Calculated properties

DFT-PBEsol run on TiZr2HfS8 [I-42m, tetragonal] finished: lowest optical phonon at the zone centre (negative if imaginary) = -35.96 cm⁻¹
DFT-PBE run on In2Cd3GeO8 [Cm, monoclinic], (001)-plane biaxial strain: +1.5% finished: longest distance from O to its first shell of neighbours = 2.277 Å, strain normal to the (001) plane = -2.453 %
optB88-vdW run on ordered W0.75Mo0.25Si2 [C2/m, monoclinic], P = 8 GPa finished: calculated band gap = 0.00 eV
GFN1-xTB (tight binding) run on Ga4AlAs5 [R3m] finished: shear modulus (Hill average) = 29.20 GPa, Young's modulus (Hill average) = 74.71 GPa, Poisson's ratio (Hill average) = 0.280, Vickers hardness (empirical estimate) = 4.409 GPa, longitudinal speed of sound in a polycrystal = 4.460 km/s, transverse speed of sound in a polycrystal = 2.467 km/s
BLYP run on L12 Pt3Ni [Pm-3m] finished: bulk modulus = 194 GPa
DFT-PBE run on ordered Sb2S1.5Se1.5, two-dimensional structure finished: calculated smallest direct gap = 0.830 eV
DFT-PBE run on ordered Hf0.25Zr0.75O2 [P-4m2, tetragonal], +2.4% uniaxial deformation along [110] finished: mean electron effective mass = 0.86 m_e
DFT-PBE run on Cr3MoSi4 [R3, rhombohedral] finished: density of states within about 0.2 eV of the Fermi level = 0.966 states/eV per atom
PBE+D3(BJ) run on Al2SeTe2 [R-3m, rhombohedral] finished: volume = 24.6 Å³/atom
PET-OMat-S+D3(BJ) (machine-learned potential) run on ordered Ta0.5Nb0.5Sb [C2, monoclinic] (remark: without LO-TO splitting) finished: highest zone-center phonon frequency = 262 cm-1
HSE06@PBE run on Al8Se7S [P3m1] finished: calculated band gap = 1.86 eV
DFT-PBE run on SnOS [P213, cubic], +1% uniaxial deformation along [110] (remark: doubtful: the gap is so narrow that the bands may be crossed or inverted) finished: calculated band gap = 0.08 eV
DFT-PBE run on Al3AsSb2 [P3m1, trigonal], +3% biaxial (11-20) strain at constant perpendicular cell length finished: lowest optical phonon at the zone centre (negative if imaginary) = 50.03 cm⁻¹
DFT-PBEsol run on ordered In0.5Ga0.5Sb [P3m1, trigonal], (0001)-plane biaxial strain: +2% finished: volume = 32.3 Å³/atom
MACE-MPA-0 (machine-learned potential) run on SnAg [Pm-3m, cubic], lattice fixed to that of AgPb (remark: without LO-TO splitting) finished: highest zone-center phonon frequency = 53 cm-1
rev-vdW-DF2 run on Hf3SSe5 [R3, rhombohedral] finished: calculated smallest direct gap = 1.199 eV
DFT (LDA) run on SnInRh2La [I4mm, tetragonal] finished: density of states within about 0.2 eV of the Fermi level = 0.575 states/eV per atom
DFT-PBEsol run on TiSiC2 [P3m1, trigonal], (0001)-plane biaxial strain: +1.5% finished: lowest optical phonon at the zone centre (negative if imaginary) = 106.6 cm⁻¹, mean electronic relative permittivity = 12.79, long-wavelength refractive index (mean over directions) = 3.576
DFT-PBEsol run on Ag2CuIn3Sn2 [Pm] finished: formation energy = 0.03 eV/atom
vdW-DF-C09 run on AgK2F4 [I4/mmm, tetragonal], +1.5% biaxial (110) strain at constant perpendicular cell length finished: density of states within about 0.2 eV of the Fermi level = 0.407 states/eV per atom, energy relative to the unstrained cell = 2.765 meV/atom, mean in-plane stress, positive in tension = 1.601 GPa
DFT-PBE run on Ga2NP [R3m, rhombohedral] finished: lattice constant a = 3.561 Å, lattice constant c = 17.66 Å, density = 4.736 g/cm³, mean distance to the nearest neighbour = 2.089 Å
DFT-PBE run on MgLi2Si2O6 [R-3, rhombohedral] finished: lattice constant a = 5.065 Å, lattice constant c = 15.71 Å, density = 2.716 g/cm³, mean distance to the nearest neighbour = 1.720 Å
rSCAN run on Sn2In2O7 [C2/m, monoclinic], P = 6 GPa finished: volume = 13.9 Å³/atom
DFT-PBEsol run on MnCdGeO4 [Imma, orthorhombic], (001)-plane biaxial strain: +1.2% finished: net magnetic moment = 0.00 μB/atom
SCAN run on In2Ga2SSe3 [P3m1], +2% biaxial strain in the (0001) plane finished: calculated band gap = 0.59 eV
PET-OMat-S (machine-learned potential) run on InBBi2 [R3m] finished: volume = 28.3 Å³/atom
DFT-PBE run on V2NbO6 [P-3m1, trigonal] finished: net magnetic moment = 0.33 μB/atom
DFT-PBEsol run on AuPdSn2 [P-31m], at 2 GPa (remark: doubtful) finished: density of states within about 0.4 eV of the Fermi level = 0.351 states/eV per atom
SevenNet-l3i5 (machine-learned potential) run on Cu4In3AlO8 [C2/m], +1.5% biaxial strain in the (001) plane finished: volume = 13.4 Å³/atom
DFT-PBEsol run on NiAu [P4/nmm, tetragonal] finished: net magnetic moment = 0.22 μB/atom
rev-vdW-DF2 run on SbBN2 [C2/m] finished: mean distance from the Sb site to its 3 nearest neighbours = 2.074 Å
CHGNet 0.3.0 (machine-learned potential) run on rock salt MgO, (001)-plane biaxial strain: +1% finished: volume = 9.8 Å³/atom; vs lab value: unstrained MgO (Fm-3m): volume 9.35 Å³/atom (300 K, diffraction)